GdLaBr$_{6}$, sheet, on the lattice of GdYBr6
functional: HSE06
calculated band gap: 5.21 eV

gallium mononitride, sheet
functional: HSE06@PBE
calculated band gap: 3.54 eV

Mg$_{2}$AsI (R3m, #160)
functional: PBEsol
calculated band gap: 0.67 eV

NaCu2 (Fd-3m), on the lattice of NaAg2
functional: LDA
calculated band gap: 0.00 eV

Ga2Ge2Te5 (P-3m1)
functional: rev-vdW-DF2
calculated band gap: 0.00 eV

marcasite-type iron diphosphide (Pnnm, #58)
functional: GW (G0W0 from PBE)
calculated band gap: 0.54 eV
experimental value: band gap 0.37 eV

SrAl2TiO6 (P4/mmm), on the lattice of SrAl2ZrO6
functional: GW (G0W0 from PBE)
calculated band gap: 1.31 eV

cubic SrSnO3 (Pm-3m)
functional: GW (G0W0 from PBE)
calculated band gap: 3.15 eV
experimental value: SrSnO3 (Pnma): optical gap 3.88 eV (298 K, direct allowed transition, undoped, UV-visible absorption)

LaYV$_{2}$O$_{6}$ (P4/mmm, #123)
functional: HSE03
remark: not the ground state
calculated band gap: 0.00 eV

cubic caesium lead bromide (Pm$\bar{3}$m, #221), -2.4% uniaxial strain along [111], other dimensions held
functional: PBE0
calculated band gap: 2.83 eV

Ni2GeSi (Pmc21)
functional: SCAN
calculated band gap: 0.00 eV

Al$_{2}$AsSb (R3m, #160), +1.5% biaxial strain in the (0001) plane, other dimensions held
functional: PBEsol0
calculated band gap: 1.69 eV